First-principles data

[hybrid DFT (HSE06)] LaCo3B4O12 [R32, #155]: computed band gap = 3.9 eV
[DFT (PBE)] ordered Sc0.5In0.5N [R3m, #160]: bulk modulus K = 131 GPa
[DFT (r2SCAN)] In2Ga3AlN6 [P3m1, #156]: m_e* = 0.13 m₀
[LAK] FeCo2Si [Fm-3m, #225], +1% biaxial strain parallel to (001): computed band gap = 0.0 eV
[PBE+D3(BJ)] BiSbN2F2, ultrathin sheet, using the BiAsN2F2 cell parameters: computed direct gap E_g,dir = 1.795 eV
[DFT (PBEsol)] CSi2 [P-3m1]: near-Fermi-level density of states (DOS, window half-width ≈ 0.2 eV) = 0.251 states/eV per atom
[DFT (PBEsol)] BaSrHf2O6 [P4/mmm, #123], +0.8% biaxial strain parallel to (110): unit-cell edge length a = 4.131 Å, c lattice constant = 8.315 Å, mass per unit volume = 7.935 g/cm^3, average distance from each atom to its closest neighbor = 2.231 Å, minimum distance from O to its nearest neighbors = 2.050 Å, longest O bond length in the first coordination shell = 2.108 Å
[DFT (PBE)] PtMoS4, ultrathin sheet: average distance from each atom to its closest neighbor = 2.412 Å, thickness excluding van der Waals radii = 3.237 Å, unit-cell edge length a = 3.249 Å, b-axis length = 5.812 Å, avg. NN distance at the Pt site (6 neighbors) = 2.501 Å
[DFT (r2SCAN)] RbZn4As3 [P4/mmm], +1.5% biaxial strain in the (001) plane (remark: doubtful: so small a gap may close between the k-points): computed band gap = 0.1 eV [expt.: unstrained RbZn4As3 (P4/mmm): band gap 0.58 eV (polycrystal, Arrhenius fit of intrinsic resistivity above 595 K)]
[GW (G0W0 from PBE)] vacancy-ordered double perovskite cesium chloroplatinate [Fm-3m, #225], +1.5% biaxial strain parallel to (001): computed direct gap E_g,dir = 4.397 eV [expt.: unstrained Cs2PtCl6 (Fm-3m): optical gap 2.16 eV (powder)]
[DFT (r2SCAN)] FeSi-type ruthenium monosilicide [P2_13, #198], -0.75% biaxial strain parallel to (001) (remark: without LO-TO splitting): highest Γ-point phonon frequency = 451 cm-1
[DFT-LDA] ordered Mg0.5Zn0.5O [P3m1, #156], (11-20) in-plane biaxial strain of +3%, no out-of-plane cell relaxation: softest optical mode frequency at q = 0 (negative if unstable) = 126.1 cm-1
[DFT (PBE)] Nb2S2SeTe [P3m1, #156], using the Mo2S2SeTe cell parameters: near-Fermi-level density of states (DOS, window half-width ≈ 0.2 eV) = 1.069 states/eV per atom
[MACE-MPA-0+D3(BJ) (machine-learned potential)] In2AlP2As [P3m1, #156]: bulk modulus K = 75 GPa
[DFT (PBEsol)] MnFe2Ni3 [P2/m, #10], (001) in-plane biaxial strain of -2.25%, no out-of-plane cell relaxation: average distance from each atom to its closest neighbor = 2.407 Å, minimum distance from Mn to its nearest neighbors = 2.407 Å, longest Mn bond length in the first coordination shell = 2.462 Å
[PET-OMAD-S (machine-learned potential)] Ge3Si3N8 [R3]: c44 = 101.2 GPa, VRH Poisson's ratio = 0.279, estimated Vickers hardness (empirical correlation) = 17.52 GPa, polycrystalline P-wave velocity = 8.960 km/s, transverse wave speed c_T in a polycrystalline solid = 4.964 km/s, θ_D from the mean sound velocity = 753.5 K
[DFT (PBEsol)] PZO [Amm2, #38]: unit-cell edge length a = 4.118 Å, b-axis length = 5.864 Å, c lattice constant = 5.995 Å, mass per unit volume = 7.947 g/cm^3, average distance from each atom to its closest neighbor = 2.097 Å, minimum distance from Pb to its nearest neighbors = 2.356 Å [expt.: a = 4.134, b = 5.89, c = 5.897 Å (diffraction, on the paper's own axes); PbZrO3 (Pbam): density 8.3 g/cm³]
[DFT (PBEsol)] CuAu-ordered In0.5Ga0.5P: V/N = 23 Å^3/atom
[DFT (PBEsol)] PbCdSnTe3 [Cm, #8], uniaxial strain ∥ [100]: +1.5%: V/N = 31 Å^3/atom
[B3LYP] YScAuGa [P-43m, #215]: computed band gap = 0.0 eV
[DFT-LDA] hafnium trisulfide [P2_1/m, #11]: directional harmonic mean hole mass ⟨1/m_h*⟩⁻¹ = 0.615 m₀
[revPBE] LuTaS4 [P-4m2]: heat of formation = -1.0 eV/atom
[DFT (PBEsol)] Sc2InN3 [P-3m1, #164], under an applied pressure of 4.5 GPa: directional harmonic mean hole mass ⟨1/m_h*⟩⁻¹ = 0.404 m₀
[PBEsol+D3(BJ)] Pb2Si [Imm2, #44], under an applied pressure of 4 GPa: near-Fermi-level density of states (DOS, window half-width ≈ 0.2 eV) = 0.157 states/eV per atom